Simulation summary

When the (11-20) surface of Y2C [P-3m1] (7.1 Å film) is calculated with r2SCAN+SOC, the work function is 2.78 eV. Experimentally, Y2C (R-3m) has a work function of 2.9 eV (polycrystal, photoelectron spectroscopy).
We ran PBEsol on the Al5NP3As(100) surface [Imm2] (5.6 Å thick film) and found that its work function is 5.11 eV.
When an ultrathin sheet of NbSiSe [P4/nmm] (2 ML) is calculated with rVV10, the work function is 4.69 eV.
We ran PBEsol on the Mo4V5(110) surface [I4/mmm] (19.3 Å thick film) and found that its work function is 4.77 eV.
We ran PBEsol on the Cu8CaAs4(101) surface [I4/m] (7.1 Å thick film) and found that its work function is 4.65 eV.
When the (11-20) surface of Zr2Ti2CN3 [R3m] (6.3 Å film) is calculated with PBEsol, the work function is 3.20 eV.
We ran r²SCAN on the Al5Ni2Zr(100) surface [I4/mmm] (6.0 Å thick film) (remark: doubtful: the k-mesh, or the interpolation on it, may be too coarse) and found that its work function is 4.45 eV.
When the (11-20) surface of TaWN [P3m1] (4.6 Å film) is calculated with TM, the work function is 3.79 eV.